Experimentally, SnWO4 (Pnna) has a volume of 13.65 Å³/atom (diffraction). SnWO4 [Pnna] was studied in r²SCAN+rVV10, where its volume per atom equals 14 Å^3/atom.